Simulation summary

Q: What does HISS give for ordered Ge₄RuAs₀.₅P₃.₅ (space group P1) (distant dopant pair)?
A: The computed largest eigenvalue gap in the neighborhood of the Fermi level is 2.338 eV and the computed gap between the highest occupied and lowest unoccupied levels is 2.338 eV.

Q: What does DFT (LDA) give for a Rh atom occupying a Te lattice site in hexagonal GaTe (1/16 substitution)?
A: The computed largest eigenvalue gap in the neighborhood of the Fermi level is 0.320 eV and the computed gap between the highest occupied and lowest unoccupied levels is 0.000 eV.
In the lab, GaTe (P63/mmc) shows a smallest direct gap of 1.45 eV (film, optical transmission).

Q: What does hybrid DFT (HSE06) give for the (11-20) surface of Y2TeS (space group P63/mmc) (4.0 Å film) (remark: doubtful: it includes the strain energy of another functional's geometry)?
A: The specific surface energy is 0.8 J/m^2.

Q: What does DFT (r2SCAN) give for Pd3CoPtNi7 (space group Pmm2) (remark: doubtful: the cell isn't fully relaxed)?
A: The total magnetic moment per atom is 0.8 μ_B/atom.

Q: What does r2SCAN+D3(BJ)-ATM give for a Hg atom occupying a Li lattice site in LiVN₂ (space group I4̄2d) (1/8 substitution) (remark: doubtful: the moment doesn't fit the electron count, so bands are partly filled on this k-mesh)?
A: The net spin magnetic moment per cell is 0.778 μB and the maximum site-projected spin moment is 0.151 μB.

Q: What does SevenNet-0 (machine-learned potential) give for Hf₃Fe (space group Cmcm)?
A: The Voigt–Reuss–Hill shear modulus is 10.69 GPa, the E_VRH is 30.92 GPa, the highest Γ-point phonon frequency of the simulation cell is 193.3 cm⁻¹, the Hill-averaged Poisson ratio is 0.446, the polycrystalline longitudinal sound velocity is 2.953 km s⁻¹ and the S-wave velocity of the polycrystalline material is 0.921 km s⁻¹.

Q: What does hybrid DFT (HSE06) give for a (001)-oriented surface of SrPtIn (space group P2₁3) (14.0 Å slab) (remark: doubtful: it includes the strain energy of another functional's geometry)?
A: The specific surface energy is 0.8 J/m^2.

Task: estimate the rMS-RPBEl result for a (101̄1)-oriented surface of Hf₂CN₄ (space group P3̄m1) (5.7 Å slab).
Answer: electron affinity (EA) 2.3 eV

Task: estimate the r2SCAN+SOC result for a neutral Li interstitial in MoReS3Te (space group Pm) (24-atom cell).
Answer: electronic density of states near the Fermi level (within about 0.4 eV) 0.384 states/eV per atom

Q: What does AM05 give for MnRu₂RhGa₂ (space group C2/m) (remark: not the ground state)?
A: The electronic density of states near the Fermi level (within about 0.4 eV) is 0.619 states/eV per atom, the degree of spin polarisation around EF is 34.33 % and the maximum site-projected spin moment is 2.961 μB.

Task: estimate the DFT (r2SCAN) result for Pt substituting for Pd in B19 TiPd (space group Pmma) (1 in 16).
Answer: lattice parameter along the a axis 4.570 Å, lattice constant b 2.774 Å, unit-cell edge length c 4.870 Å, average of the 12 shortest interatomic distances from the doping site 2.785 Å and relative change in volume per atom -0.003 %

Task: estimate the HSE03 result for a neutral vacancy on the Ca sublattice in ordered Ba₀.₅Ca₀.₅PtGa (space group P3̄m1) (periodic cell with 24 atoms).
Answer: electronic density of states near the Fermi level (within about 0.4 eV) 0.504 states/eV per atom

Task: estimate the r2SCAN+D4 result for a neutral vacancy on the Zn sublattice (site 2 of 3) in CdZn₅O₆ (space group C222) (periodic cell with 24 atoms).
Answer: computed largest eigenvalue gap in the neighborhood of the Fermi level 0.828 eV and computed gap between the highest occupied and lowest unoccupied levels 0.000 eV

Q: What does DFT (r2SCAN) give for a N atom occupying a C lattice site in Sc₃C₂ (space group P3̄m1) (1/14 substitution)?
A: The lattice parameter along the a axis is 3.350 Å, the unit-cell edge length c is 8.436 Å, the average of the 6 shortest interatomic distances from the doping site is 2.295 Å and the relative change in volume per atom is -1.523 %.

Task: estimate the DFT-PBEsol result for a Zn atom occupying an In lattice site in Pd₅In₂Ge (space group Pbam) (1/8 substitution).
Answer: substitution energy E_sub 0.1 eV

Task: estimate the DFT (r2SCAN) result for a Co atom occupying a Bi lattice site (site 2 of 2) in rhombohedral BaBiO₃ (1/6 substitution) (remark: doubtful).
Answer: substitution energy E_sub 0.8 eV

Q: What does DFT-PBEsol give for Na substituting for Nb in GdNbO4 (space group C2/c) (1 in 4)?
A: The lattice parameter along the a axis is 7.324 Å, the lattice constant b is 11.07 Å, the unit-cell edge length c is 5.244 Å, the average of the 4 shortest interatomic distances from the doping site is 2.330 Å and the relative change in volume per atom is 1.087 %.

Q: What does DFT (r2SCAN) give for ordered In₀.₂₅Ga₀.₇₅Te₀.₅S₀.₅ (space group Pm) (remark: doubtful: it includes the strain energy of another functional's geometry)?
A: The formation enthalpy is -0.5 eV per atom.

Task: estimate the DFT-PBEsol result for a (110)-oriented surface of ZrSnTe₄ (space group Imma) (14.0 Å slab).
Answer: specific surface energy 0.3 J/m^2

Task: estimate the DFT (LDA) result for a (112̄0)-oriented surface of CsICl₆ (space group R3̄m) (20.0 Å slab).
Answer: specific surface energy 0.1 J/m^2

Task: estimate the SevenNet-0 (machine-learned potential) result for CePt₃B (space group Pm3̄m).
Answer: V/N 17 Å3/atom

Q: What does DFT-PBEsol give for a (101)-oriented surface of Y₃ScAg₂ (space group P4/mmm) (13.6 Å slab)?
A: The work function φ is 3.4 eV.

Q: What does DFT (r2SCAN) give for an Ag atom occupying a Pt lattice site in BaPtSi₃ (space group I4mm) (1/5 substitution)?
A: The substitution energy E_sub is 2.1 eV.

Task: estimate the DFT (r2SCAN) result for a neutral vacancy on the Ga sublattice (site 2 of 3) in ordered In₀.₂Ga₀.₆Al₀.₂Sb (space group Cm) (periodic cell with 30 atoms).
Answer: net spin magnetic moment per cell 1 μB and maximum site-projected spin moment 0.137 μB